| compound | space group | case | functional | remark | result | expt. |
|---|---|---|---|---|---|---|
| NaCl-type SnAs | - | - | LDA | - | density of states within about 0.2 eV of the Fermi energy 0.312 states/eV per atom; Fermi-surface average of v_F 15.05 10⁵ m/s | - |
| rhombohedral Ti4C3N | R-3m | (0001) in-plane biaxial strain of +0.75% | PBE | - | out-of-plane strain normal to (0001) -0.358 % | - |
| WMoSe4 | - | sheet, +2.25% uniaxial strain in its plane, at right angles to a shortest lattice vector, other dimensions held | WC | - | E_vac − E_VBM 5.31 eV | - |
| monoclinic ScGaAl2N4 | Pm | - | BLYP | doubtful | directionally averaged hole effective mass (harmonic mean) 3.617 m0 | - |
| orthorhombic CaSrZr2O6 | Cmmm | - | WC | - | formation energy -3.54 eV per atom | - |
| hexagonal delafossite CuScO2 | - | - | PET-OMat-S (machine-learned potential) | - | atomic volume 13.1 Å³/atom | volume = 12.78 Å³/atom (11 K, diffraction) |
| monoclinic Ta2NbVO10 | Pm | - | SevenNet-l3i5 (machine-learned potential) | - | lowest Γ-point phonon frequency excluding acoustic modes (imaginary reported as negative) -155.7 cm^-1 | - |
| wurtzite AlP | - | (0001) in-plane biaxial strain of -1% | HSE06@PBE | - | theoretical electronic band gap 2.70 eV | unstrained AlP (F-43m): band gap = 2.52 eV (0 K, indirect) |
| Nb2Ti3W3N8 | P3m1 | +3% biaxial strain in the (0001) plane, other dimensions held | LDA | - | density of states within about 0.4 eV of the Fermi energy 0.378 states/eV per atom | - |
| rhombohedral NaFeO2 | R-3m | under uniaxial strain of +0.8% in the [0001] direction | PBEsol | - | density of states within about 0.2 eV of the Fermi energy 0.806 states/eV per atom; Fermi-surface average of v_F 0.506 10⁵ m/s; spin polarization ratio near the Fermi energy -100 %; largest single-site spin moment (m_max) 0.936 Bohr magnetons | unstrained NaFeO2 (β, Pna21): ordered moment = 4.2 μB (for Fe, 290 K) |
| cubic AgI | F-43m | initial symmetry I-4m2 | PBEsol | doubtful | static dielectric constant 7.2 | static permittivity = 7 (zinc blende) |
| rock-salt ScN | Fm-3m | under uniaxial strain of +3% in the [001] direction | RPBE | - | E(ε) − E(0) 8.821 meV/atom; σ (uniaxial, tension positive) 7.688 GPa | - |
| Nb2S2SeTe | P3m1 | - | MACE-MPA-0 (machine-learned potential) | doubtful: it includes the strain energy of another functional's geometry | formation energy -0.79 eV per atom | - |
| TlGaBi2 | P4/mmm | +1.6% uniaxial strain along [100], other dimensions held | LAK | - | theoretical electronic band gap 0.00 eV | - |
| monoclinic Cd4SbB3O10 | Cm | (010) in-plane biaxial strain of -1% | PBE | - | lattice parameter along the a axis 7.953 Å; length of lattice vector b 16.35 Å; length of lattice vector c 3.538 Å; crystal density 5.606 g/cm^3; nearest-neighbor distance averaged over all atoms 1.651 Å; shortest O nearest-neighbour distance 1.380 Å | - |
| orthorhombic VSn2 | Fddd | uniaxially strained by +1.6% along [010], zero transverse strain | PBEsol | - | theoretical electronic band gap 0.00 eV | - |